Calculated properties

Calculations on MnPd2Pt2Ni3 [P4/nmm] (2 + 2 superlattice) with vdW-DF2 yield a D(E) averaged from about 0.4 eV below to about 0.4 eV above E_F of 1.335 states/eV per atom, a spin polarization near the Fermi level of -11.14 % and a highest spin magnetic moment among all atomic sites of 3.369 μB. With PBEsol, we obtain for orthorhombic Co₆Al₅Ge [No. 65] a net magnetization of 0.1 μB per atom. Calculations on hexagonal BaHgGe [No. 194] with r2SCAN yield a theoretical band gap of 0.0 eV. Calculations on trigonal Cu₂Zn₂Ge [No. 164] with SOGGA11 yield a D(E) averaged from about 0.4 eV below to about 0.4 eV above E_F of 0.234 states/eV per atom. Calculations on cubic ordered Nb₃Te₀.₅S₀.₅ [No. 200] (1 + 1 superlattice) with PBEsol yield a volume per atom of 17 Å^3/atom. In experiments on CuAlO2 (R-3m), the volume is 10.04 Å³/atom (diffraction). With BLYP, we obtain for delafossite CuAlO2 [R-3m] a volume per atom of 11 Å^3/atom. Experimentally, BP (F-43m) has a refractive index of 3.1 (zincblende, 300 K). Calculations on zinc-blende BP [F-43m] with HSE06 yield an absorption edge at α = 10 μm⁻¹ of 4.444 eV, a R(589 nm) of 23.68 %, a n at 589 nm of 2.896, a k at 589 nm of 0.000, a n at 193 nm of 4.726 and a k at 193 nm of 1.320. With PBEsol, we obtain for tetragonal NbMo₃ [No. 123] a volume per atom of 16 Å^3/atom. With HSE06, we obtain for hexagonal RbZnP [No. 194] a m_e* of 0.19 m_0. Calculations on Zr4CoPt [I422] with PBEsol yield a heat of formation of -0.5 eV per atom. Calculations on orthorhombic Nb₂V₂CrMoAl₂ [No. 31] (2 + 2 superlattice) with PBEsol yield a volume per atom of 15 Å^3/atom. Calculations on monoclinic HfTiSeTe₃ [No. 6] with r2SCAN+D3(BJ) yield a crystal density of 6.877 g/cc, an average nearest-neighbor distance of 2.692 Å, a length of lattice vector a of 6.599 Å, a cell parameter along the b axis of 3.815 Å, a c-axis lattice parameter of 6.600 Å and a lattice parameter β (conventional cell) of 90.13 deg. With PBEsol, we obtain for rhombohedral NaLiCa₂Cl₆ [No. 146] (1 + 1 superlattice) a volume per atom of 24 Å^3/atom. With PBEsol, we obtain for CsKAu2Cl8 [P-1] (2 + 2 superlattice) a heat of formation of -1.0 eV per atom. Calculations on rhombohedral LiSmTeSe [No. 166] (2 + 2 superlattice) with HSE06 yield a net magnetization of 1.2 μB per atom. With r2SCAN, we obtain for Ni2BC [Amm2] (1 + 1 superlattice) an elastic-constant Debye temperature T_D of 456.3 K.